DFT results

- SiC (space group #136), -3% uniaxial strain along [100]: PET-MAD-S 1.6 (machine-learned potential) atomic volume 10.6 A^3/atom [observed: unstrained SiC (24-layer polytype, R3m): volume 10.37 Å³/atom (diffraction)]
- Cd3SnS3Te (space group R3m): HSE06 E_form -0.56 eV/atom
- KRbGa2Te4 (space group #97): rSCAN hole effective mass (harmonic mean over directions) 0.627 m_0
- Au2In (space group #139): PBEsol DOS within ~0.2 eV of EF 0.325 states/eV per atom, average band velocity magnitude at EF 11.05 10⁵ m/s, Hill-averaged shear modulus GH 18.97 GPa, Young's modulus E in the Hill approximation 53.92 GPa, elastic stiffness constant C11 115.1 GPa, elastic stiffness constant C12 99.17 GPa
- Na2TiCl6 (space group #164): HSE06 calculated minimum vertical band gap 3.298 eV
- CsBC (space group #187): PBEsol+D3(BJ) DOS within ~0.2 eV of EF 0.094 states/eV per atom, Hill-averaged shear modulus GH 87.22 GPa, Young's modulus E in the Hill approximation 210.4 GPa, elastic stiffness constant C11 363.2 GPa, elastic stiffness constant C12 106.0 GPa, elastic stiffness constant C13 -3.09 GPa
- MgSe (space group R3m), -1.6% uniaxial strain along [1-100]: PET-MAD-S 1.6+D3(BJ) (machine-learned potential) strain energy per atom 1.031 meV atom⁻¹, uniaxial stress (tension positive) -0.761 GPa
- Ga3BN4 (space group #215): PBEsol atomic volume 9.8 A^3/atom
- HgGa4Sb4Te (space group #160), +1% uniaxial strain along [11-20]: PBEsol lowest zone-center optical phonon frequency (negative if imaginary) 20.92 cm-1
- HfW2N (space group #129): PBEsol DOS within ~0.2 eV of EF 0.494 states/eV per atom
- ScGaAlN3 (space group Imm2): evGW@r2SCAN calculated bandgap 3.50 eV
- NaTlCdS2 (space group #12): r²SCAN (remark: without LO-TO splitting) maximum zone-center phonon frequency (no LO-TO splitting) 254 cm-1
- CuTe2 (space group #58): PBEsol DOS within ~0.2 eV of EF 0.567 states/eV per atom, intraband plasma frequency ωp (isotropic average) 4.743 eV, direction-averaged ρλ 14.33 10⁻¹⁶ Ω m²
- LuNa2GaS4 (space group #82), on the lattice of LuAg2GaS4: PBEsol (remark: without LO-TO splitting) maximum zone-center phonon frequency (no LO-TO splitting) 381 cm-1
- Ba2CdIn2O6 (space group #12): HISS calculated bandgap 3.32 eV
- C2INO (space group #2), at 4 GPa: r2SCAN0 calculated bandgap 3.16 eV